Computed values

monoclinic Ga₂Ru₈TaZr₅ in No. 10, biaxial ε∥ = +0.8%, (100) plane by r²SCAN -> length of lattice vector a 7.759 Å, lattice parameter b 4.536 Å, lattice constant c 7.868 Å, crystallographic density Dx 10.10 g/cm^3, mean nearest-neighbour (NN) spacing 2.706 Å, shortest center-to-vertex distance in the Ta coordination polyhedron 2.690 Å
hexagonal Mo₆HfP₄ in No. 187 by r²SCAN -> length of lattice vector a 7.584 Å, lattice constant c 3.255 Å, crystallographic density Dx 8.994 g/cm^3, mean nearest-neighbour (NN) spacing 2.491 Å, shortest center-to-vertex distance in the Mo coordination polyhedron 2.427 Å, d_max from Mo to its first coordination shell 2.899 Å
SiSb in R3m by r²SCAN+rVV10 -> length of lattice vector a 3.983 Å, lattice constant c 24.77 Å, crystallographic density Dx 4.387 g/cm^3, mean nearest-neighbour (NN) spacing 2.470 Å
L10 PtCo, +1% [001] uniaxial strain by GGA-PBEsol -> length of lattice vector a 2.648 Å, lattice constant c 3.706 Å, crystallographic density Dx 16.23 g/cm^3, mean nearest-neighbour (NN) spacing 2.634 Å, shortest center-to-vertex distance in the Pt coordination polyhedron 2.634 Å, d_max from Pt to its first coordination shell 2.648 Å; vs experiment: unstrained PtCo (P4/mmm): a = 2.691, c = 3.684 Å (diffraction); unstrained PtCo (phase not stated): density 15.7 g/cm³ (X-ray density)
tetragonal InLa₅Se₄ in No. 87 by r²SCAN -> length of lattice vector a 9.835 Å, lattice constant c 6.195 Å, crystallographic density Dx 6.236 g/cm^3, mean nearest-neighbour (NN) spacing 3.076 Å
hexagonal Ga₃Nb₄ in No. 191, +1% [11̄00] uniaxial strain by r²SCAN -> length of lattice vector a 5.171 Å, lattice constant c 5.012 Å, crystallographic density Dx 8.370 g/cm^3, mean nearest-neighbour (NN) spacing 2.612 Å, shortest center-to-vertex distance in the Ga coordination polyhedron 2.557 Å, d_max from Ga to its first coordination shell 2.921 Å
Li2HgGeS2Se2 in Fmm2 by HSE -> length of lattice vector a 7.954 Å, lattice parameter b 8.125 Å, lattice constant c 11.36 Å, crystallographic density Dx 4.609 g/cm^3, mean nearest-neighbour (NN) spacing 2.357 Å, shortest center-to-vertex distance in the S coordination polyhedron 2.231 Å
cubic Al₄Rh₄Ir₄CdMg₃ in No. 215 by r²SCAN -> length of lattice vector a 6.094 Å, crystallographic density Dx 10.81 g/cm^3, mean nearest-neighbour (NN) spacing 2.623 Å
hexagonal Ga₂Ca in No. 191 by GGA-PBEsol -> length of lattice vector a 4.322 Å, lattice constant c 3.966 Å, crystallographic density Dx 4.648 g/cm^3, mean nearest-neighbour (NN) spacing 2.726 Å; vs experiment: a = 4.323, c = 4.323 Å (AlB2 type)
monoclinic CuGeF₄ in No. 15, under 3 GPa by HSE -> length of lattice vector a 7.029 Å, lattice parameter b 11.06 Å, lattice constant c 5.038 Å, crystallographic density Dx 4.527 g/cm^3, mean nearest-neighbour (NN) spacing 1.927 Å
trigonal H₂Ca₂O₃ in No. 164, +0.8% [112̄0] uniaxial strain by r²SCAN+rVV10 -> length of lattice vector a 3.474 Å, lattice constant c 7.863 Å, crystallographic density Dx 2.617 g/cm^3, mean nearest-neighbour (NN) spacing 1.564 Å, shortest center-to-vertex distance in the Ca coordination polyhedron 2.332 Å, d_max from Ca to its first coordination shell 2.441 Å
hexagonal cesium vanadium trichloride in No. 194, biaxial ε∥ = +1%, (0001) plane by r²SCAN (remark: doubtful: the run may have ended in a false, metastable or unconverged electronic or spin state) -> length of lattice vector a 7.412 Å, lattice constant c 5.753 Å, crystallographic density Dx 3.521 g/cm^3, mean nearest-neighbour (NN) spacing 2.704 Å, shortest center-to-vertex distance in the Cl coordination polyhedron 2.463 Å, d_max from Cl to its first coordination shell 2.463 Å; vs experiment: unstrained CsVCl3 (hexagonal, CsNiCl3 type, P63/mmc): a = 7.23, c = 6.03 Å
rhombohedral Zn₄MgSe₂Te₃ in No. 160 by r²SCAN -> length of lattice vector a 4.236 Å, lattice constant c 52.30 Å, crystallographic density Dx 5.068 g/cm^3, mean nearest-neighbour (NN) spacing 2.558 Å, shortest center-to-vertex distance in the Se coordination polyhedron 2.453 Å, d_max from Se to its first coordination shell 2.547 Å
monoclinic Mo₃S₃SeTe₂ in No. 8 by r²SCAN+D3(BJ) -> length of lattice vector a 5.725 Å, lattice parameter b 9.896 Å, lattice constant c 6.852 Å, crystallographic density Dx 6.341 g/cm^3, mean nearest-neighbour (NN) spacing 2.484 Å, conventional-cell β 104.3 deg
orthorhombic Ir₂Nb₃Zr₃ in No. 25 by r²SCAN -> length of lattice vector a 5.229 Å, lattice parameter b 5.311 Å, lattice constant c 5.266 Å, crystallographic density Dx 10.64 g/cm^3, mean nearest-neighbour (NN) spacing 2.685 Å
orthorhombic MoMg₃N₄ in No. 31, biaxial ε∥ = +1.5%, (010) plane by HSE -> length of lattice vector a 6.811 Å, lattice parameter b 5.730 Å, lattice constant c 5.303 Å, crystallographic density Dx 3.609 g/cm^3, mean nearest-neighbour (NN) spacing 1.936 Å, shortest center-to-vertex distance in the Mo coordination polyhedron 1.838 Å